Calculated properties

Sc2Al2GeO8 (C2/m) by DFT (PBEsol) → polycrystalline transverse sound velocity 4.100 km s⁻¹, Debye temperature from elastic wave velocities 623.0 K
SnAg₅ (C2, #5) by PET-MAD-S 1.6 (machine-learned potential) → lowest zone-center optical phonon frequency (negative if imaginary) 62.64 cm-1
GaNb (Cmcm, #63), -1% biaxial strain parallel to (010) by rSCAN → calculated band gap E_g 0.00 eV
2H-SiC (P6₃mc, #186), uniaxial strain ε = +0.5% along [112̄0] by Tersoff (force field) → E_strain 0.394 meV atom⁻¹, longitudinal stress in uniaxial tension (+) or compression (−) 2.500 GPa
Ru₅TaSi₄ (P4/mmm, #123), -0.75% biaxial strain parallel to (110) by PBEsol+DMFT → largest screened d-shell local moment in the paramagnetic phase 0.068 μB, maximum equal-time d-shell moment 1.439 μB, quasiparticle mass enhancement factor m*/m_b 1.060
IrRhPt10 (I4/mmm) by optB88-vdW → formation energy per atom 0.01 eV per atom
CaSrNBr (P2/m, #10) by rev-vdW-DF2 → average volume per atom 22.8 Å3/atom
infinite-layer NiLaO₂, -1.6% biaxial strain parallel to (001) by DFT (PBEsol) → a-axis length 3.823 Å, c 3.388 Å, calculated density 7.700 g cm⁻³, nearest-neighbor distance averaged over all atoms 2.072 Å, d_min(Ni–first shell) 1.911 Å, longest Ni–neighbour distance in the first coordination sphere 1.911 Å [experiment: unstrained NiLaO2 (infinite-layer tetragonal, P4/mmm): a = 3.958, c = 3.363 Å (300 K, powder XRD)]
Ni₅Ag₂ (I4/mmm, #139) by DFT (PBEsol) → polycrystalline transverse sound velocity 2.504 km s⁻¹, Debye temperature from elastic wave velocities 364.1 K
GaCu₂Rh (P4/mmm, #123), uniaxial strain ε = +2% along [110] by HSE06 hybrid DFT (remark: without LO-TO splitting) → highest phonon wavenumber at q = 0 (without LO–TO splitting) 236 cm-1
kesterite SnZnCu₂S₄, uniaxial strain ε = +3% along [001] by WC → average volume per atom 20.0 Å3/atom [experiment: unstrained SnZnCu2S4 (I-4): volume = 20.02 Å³/atom (293 K, diffraction)]
LaLu3S8 (P1) by DFT (PBEsol) → calculated minimum direct energy gap 1.910 eV
MgCd2Hg2S5 (Imm2) by PET-OMAD-S (machine-learned potential) → lowest zone-center optical phonon frequency (negative if imaginary) 21.68 cm-1, lattice thermal conductivity at 300 K, averaged over x, y and z 1.606 W/(m K), isotopically pure lattice thermal conductivity κ_pure at 300 K, averaged over x, y and z 1.629 W/(m K)
BiLaNa₂TeS₃ (Pm, #6), +1% uniaxial deformation along [001], cell otherwise fixed by r2SCAN meta-GGA → E_strain 0.610 meV atom⁻¹, longitudinal stress in uniaxial tension (+) or compression (−) 0.722 GPa
SnI₄ (P4̄3m, #215) by DD-r2SCANH → calculated band gap E_g 3.46 eV [experiment: SnI4 (Pa-3): optical gap = 2.6 eV (film, UV-vis absorption)]
Rh₂As₂SeS (P2₁, #4) by TASK (remark: doubtful) → CBM effective mass 0.50 m_e